Calculated properties

Formula & Symmetry & Case & Method & Remark & Result & experiment \\
\hline
SnSi$_5$ & Imm2 & under 1.5 GPa pressure & PBEsol & - & atomic volume 21.7 A^3/atom & - \\
Ti$_2$V$_2$Si$_3$Pd & Pm & +2% axial strain in the [001] direction & AM05 & - & electronic density of states near the Fermi level (within about 0.2 eV) 0.727 states/eV per atom & - \\
Li$_2$Pt & P6$_3$/mmc & - & PBEsol & - & density 8.776 g/cc; mean distance to the closest neighbouring atom 2.478 Å; lattice constant a 4.257 Å; length of lattice vector c 5.038 Å; avg. 1NN shell distance (Li site) 2.680 Å & - \\
PbSnSSe & P-6m2 & under 0.5 GPa pressure & LDA & - & calculated smallest valence-to-conduction band gap at the same k-point 0.555 eV & - \\
KAlF$_4$ & I-4m2 & - & revPBE & - & hole effective mass m$_h$* harmonically averaged over directions 4.705 m₀ & - \\
ordered Sr$_{0.5}$Ca$_{0.5}$Zr$_{0.5}$Ti$_{0.5}$O$_3$ & P4/n & - & PBE & - & energy relative to the ordered I-4 structure 2.336 meV per atom & - \\
ZrN & Fm-3m & at the lattice parameters of InN & r2SCAN & - & compression modulus 217 GPa & unstrained ZrN (Fm-3m): bulk modulus 248 GPa \\
BaI2 & P-62m & - & PET-MAD-S 1.6+D3(BJ) (machine-learned potential) & - & atomic volume 41.3 A^3/atom & BaI2 (Pnma): volume 42.18 Å³/atom (diffraction) \\
15R-ZnS & - & R3m configuration 2 prior to optimization & PBE & - & enthalpy of formation -0.80 eV/atom & ZnS (sphalerite, F-43m): formation enthalpy -206 kJ/mol (298 K) \\
MgMn$_6$Sn$_6$ & P6/mmm & - & PBEsol & - & lattice constant a 5.363 Å; length of lattice vector c 8.793 Å; density 8.085 g/cc; mean distance to the closest neighbouring atom 2.708 Å; shortest Mn–X distance (X in the first shell) 2.681 Å; maximum distance from Mn to its first-shell neighbors 2.759 Å & a = 5.52, c = 9.043 Å (powder XRD) \\
Sn$_2$GeMgO$_4$ & - & two-dimensional (2D) nanosheet & revPBE & doubtful & IP 4.49 eV & - \\
ordered In$_{0.5}$Ga$_{0.5}$N & P3m1 & - & GFN1-xTB (tight binding) & - & atomic volume 15.0 A^3/atom & - \\
ordered Cd$_{0.75}$Hg$_{0.25}$Se & Pm & - & PBEsol & doubtful: the gap is so narrow that the bands may be crossed or inverted & calculated smallest valence-to-conduction band gap at the same k-point 0.133 eV & - \\
cubic LaAlO$_3$ & - & -1% biaxial strain parallel to (111) & PBE+D4 & doubtful & hole effective mass m$_h$* harmonically averaged over directions 0.910 m₀ & - \\
ordered Sc$_{0.5}$In$_{0.5}$N & P4/mmm & -0.5% axial strain in the [001] direction & PBEsol & - & energy difference ΔE with respect to the unstrained lattice 0.229 meV per atom; axial stress under uniaxial loading (tensile positive) -1.204 GPa & - \\
Ga$_2$SbAsSe$_3$Te$_3$ & - & two-dimensional (2D) nanosheet & r2SCAN & doubtful & E$_{vac}$ − E$_{CBM}$ 5.11 eV & - \\
Hf$_2$TiGeO$_8$ & Cm & - & PBEsol+U & doubtful & average electron effective mass 5.74 m₀ & - \\
Zr3GeO8 & Pmmm & +3% uniaxial strain along [010] & LAK & - & average electron effective mass 0.37 m₀ & - \\
Nb$_2$CAs MAX phase & P6$_3$/mmc & +1.2% biaxial strain parallel to (0001) & PET-OMat-S (machine-learned potential) & - & atomic volume 14.8 A^3/atom & - \\
KNaH4N2 & Pm & - & mBJ & doubtful & hole effective mass m$_h$* harmonically averaged over directions 4.088 m₀ & - \\
W3Ag & P2/m & at 7.5 GPa & WC & - & electronic density of states near the Fermi level (within about 0.2 eV) 0.642 states/eV per atom & - \\
GaAl2Sb3 & I-4m2 & +0.5% uniaxial strain along [001] & PBEsol & - & lattice constant a 4.348 Å; length of lattice vector c 18.50 Å; density 4.644 g/cc; mean distance to the closest neighbouring atom 2.663 Å; shortest Al–X distance (X in the first shell) 2.668 Å; maximum distance from Al to its first-shell neighbors 2.671 Å & - \\
ScBP$_2$ & Amm2 & - & PBEsol & - & density 3.159 g/cc; mean distance to the closest neighbouring atom 2.039 Å; lattice constant a 16.96 Å; lattice parameter b 5.425 Å; length of lattice vector c 5.381 Å; avg. 1NN shell distance (P site) 1.905 Å & - \\
B5AlN6 & R3 & - & r2SCAN & - & density 3.459 g/cc; mean distance to the closest neighbouring atom 1.592 Å; lattice constant a 4.596 Å; length of lattice vector c 13.00 Å; average distance from the B site to its 4 nearest neighbors 1.595 Å & - \\